compound; symmetry; case; method; remark; result; experiment
orthorhombic Co7Ni5; Pmm2; +2% axial strain in the [001] direction; MACE-MPA-0 (machine-learned potential); -; volume 11.0 A^3/atom; -
rhombohedral HfW2Si2C5; R3m; -; optPBE-vdW; doubtful: the average over energy may be far from the value at the Fermi level itself, and can even change the other way; N(E) within ~0.2 eV of EF 0.348 states/eV per atom; -
trigonal FrKNaSb; P-3m1; -; B1WC; -; volume 41.7 A^3/atom; -
C10H6N4O4; Fmmm; -; r2SCAN+D3(BJ); -; volume 9.4 A^3/atom; volume 9.86 Å³/atom (293 K, diffraction)